ZnCdSeS in No. 160 was studied in r2SCAN+rVV10, where its modulus of rigidity equals 21 GPa and its Young's modulus (Y) equals 58 GPa.
Ba2Sn3O8 in P63mc was studied in r2SCAN meta-GGA, where its modulus of rigidity equals 24 GPa and its Young's modulus (Y) equals 66 GPa.
ScTe5 in No. 2 was studied in r2SCAN meta-GGA, where its modulus of rigidity equals 12 GPa and its Young's modulus (Y) equals 29 GPa.
Within r2SCAN meta-GGA, KLaTa2O7 in Amm2 is found to have a modulus of rigidity of 41 GPa and a Young's modulus (Y) of 105 GPa.
SrZnSb2 in Pnma was studied in r2SCAN meta-GGA, where its modulus of rigidity equals 24 GPa and its Young's modulus (Y) equals 61 GPa.
Within r2SCAN meta-GGA, Nb10C7 in No. 12 is found to have a modulus of rigidity of 137.7 GPa and a Young's modulus (Y) of 346 GPa.
clinoenstatite (magnesium metasilicate) in No. 14 was studied in r2SCAN meta-GGA, where its modulus of rigidity equals 79 GPa and its Young's modulus (Y) equals 192 GPa. When MgSiO3 (orthorhombic perovskite (Pbnm), Pnma) is measured, the shear modulus is 175 GPa (300 K, Brillouin light scattering). When MgSiO3 (phase not stated) is measured, the Young's modulus is 90 GPa (ceramic).
Within r2SCAN meta-GGA, Ti3PtC in Cmcm is found to have a modulus of rigidity of 86 GPa and a Young's modulus (Y) of 225 GPa.
CdAl4As4Se in Imm2 was studied in r2SCAN meta-GGA, where its modulus of rigidity equals 37 GPa and its Young's modulus (Y) equals 94 GPa.
ZnMoO4 (zinc molybdate) in No. 13 was studied in r2SCAN meta-GGA, where its modulus of rigidity equals 38 GPa and its Young's modulus (Y) equals 104 GPa.
Within r2SCAN+rVV10, SmAl3(BO3)4 in R32 is found to have a modulus of rigidity of 88 GPa and a Young's modulus (Y) of 231 GPa.
ZnPa5 in No. 12 was studied in r2SCAN meta-GGA, where its modulus of rigidity equals 48 GPa and its Young's modulus (Y) equals 125 GPa.